DFT results

EAM (force field) run on AlCu (space group P-6m2) finished: atomic volume = 12.8 Å³ per atom [experiment: AlCu (C2/m): volume 14.03 Å³/atom (diffraction)]